First-principles data

Q: What does PBE give for the Co2GeSi (1 0 0) surface (#4) (4.5 Å thick film) (remark: doubtful: it includes the strain energy of another functional's geometry)?
A: The E_surf is 1.34 J m-2.

Q: What does MACE-MPA-0 (machine-learned potential) give for GeSiO4 (#14)?
A: The atomic volume is 8.9 Å³/atom.

Task: estimate the PW91 result for Sc2Ni2Sn (P4/mbm).
Answer: calculated energy band gap 0.00 eV

Q: What does PBEsol give for La2ScInO6 (#14)?
A: The formation energy from the elements is -3.09 eV per atom.

Q: What does PET-OMat-S (machine-learned potential) give for RuIrSi4 (#166)?
A: The atomic volume is 15.5 Å³/atom.

Q: What does r²SCAN give for the AgCu2Sn (0 0 1) surface (#63) (8.8 Å thick film)?
A: The DOS near EF (about ±0.2 eV) is 0.283 states/eV per atom.

Task: estimate the AM05 result for tantalum pentoxide (Ta2O5) (#65).
Answer: atomic volume 13.8 Å³/atom
Experiment gives Ta2O5 (Pmmm) a volume of 12.73 Å³/atom (diffraction).

Q: What does PBE give for N incorporated on the O sublattice (N_O) (site 2 of 10) in MgGe2O5 (#7) (1/20 substitution)?
A: The a is 6.175 Å, the lattice parameter b is 8.276 Å, the unit cell dimension c is 9.978 Å, the average bond length at the dopant site (3 nearest neighbors) is 1.931 Å and the change in cell volume per atom is 0.179 %.